Calculated properties

PET-OMAD-S (machine-learned potential) run on 3C-SiC [F-43m], at 8 GPa (remark: without LO-TO splitting) finished: highest Γ-point phonon frequency = 813 cm^-1; vs measured: SiC (3C (zinc blende), F-43m) at ambient pressure: highest zone-centre phonon 797.5 cm⁻¹ (292 K, FTIR reflectance)
DFT (PBEsol) run on GaBAsSb [#160], (0001) biaxial strain, ε = +2.4% (remark: without LO-TO splitting) finished: highest Γ-point phonon frequency = 601 cm^-1
PET-OMat-S (machine-learned potential) run on AlBP2 [P-4m2], -2.25% biaxial strain in the (110) plane, other dimensions held (remark: without LO-TO splitting) finished: highest Γ-point phonon frequency = 694 cm^-1
DFT (PBEsol) run on AlB2P2As [#119], ε_[001] = +0.5%, uniaxial (remark: without LO-TO splitting) finished: highest Γ-point phonon frequency = 693 cm^-1
DFT (PBEsol) run on delafossite LaCuO2 [R-3m] (remark: without LO-TO splitting) finished: highest Γ-point phonon frequency = 648 cm^-1; vs measured: highest zone-centre phonon 652 cm⁻¹ (3-layer polytype, powder, Raman)
DFT (PBEsol) run on NaAs3 [#166] (remark: without LO-TO splitting) finished: highest Γ-point phonon frequency = 340 cm^-1
DFT (PBEsol) run on In2NP [P-4m2] (remark: without LO-TO splitting) finished: highest Γ-point phonon frequency = 431 cm^-1
DFT (PBEsol) run on AlB2-type ZrB2 [P6/mmm], at 7.5 GPa (remark: without LO-TO splitting) finished: highest Γ-point phonon frequency = 820 cm^-1